Q: What does HSE06 give for BeSiAs2 (Pmc2_1)?
A: The computed electronic band gap is 1.22 eV.

Task: estimate the TASK result for Y2S3 (R-3c).
Answer: TASK-calculated energy separation between the lowest direct gap and the fundamental gap 0.23 eV

Q: What does r²SCAN give for lithium beryllium silicate (Li2BeSiO4) (I-4)?
A: The compression modulus is 118 GPa.

Task: estimate the r²SCAN+U result for B8 manganese monoxide.
Answer: net spin moment 0.00 Bohr magnetons per atom

Q: What does r²SCAN+rVV10 give for TbCuTe2 (P3m1) (remark: 4f moments left out)?
A: The net spin moment is 0.00 Bohr magnetons per atom.

Task: estimate the HSE06 result for In2AsP (Pmn2_1).
Answer: computed smallest direct gap 0.80 eV, calculated density 5.15 g/cc and decomposition energy ΔE_d (compound minus competing phases) 5 meV/atom

Task: estimate the r²SCAN+DMFT at 600 K with no U on the anions result for Nb2V4O9 (P3c1) (double counting: following, bands: r2scan, kelvin: 600, wavelength: 633).
Answer: paramagnetic band gap in the DMFT optical calculation 1.3 eV, α(633 nm) from DMFT 10.9 per μm and DMFT solar absorptance of an insulating film 200 nm thick 57 %

Q: What does r²SCAN give for Mg4TlPb3 (Im-3m)?
A: The E_f is -0.06 eV atom⁻¹.

Task: estimate the HSE06 result for Cs2WO3(TeO3) (P213).
Answer: computed electronic band gap 4.91 eV

Task: estimate the r²SCAN+rVV10 result for Mg3GeTe (P3m1).
Answer: calculated density 3.66 g/cc, decomposition energy ΔE_d (compound minus competing phases) 115 meV/atom and cohesive energy 2.91 eV atom⁻¹

Task: estimate the DD-RSH-CAM with spin-orbit coupling result for magnesium germanium nitride (MgGeN2) (I-42d).
Answer: computed electronic band gap 4.65 eV
When MgGeN2 (Pna21) is measured, the band gap is 4.28 eV (film, optical transmittance).

Q: What does r²SCAN+U give for Ca2AgNi2(AsO4)3 (P2_1/c)?
A: The compression modulus is 106 GPa.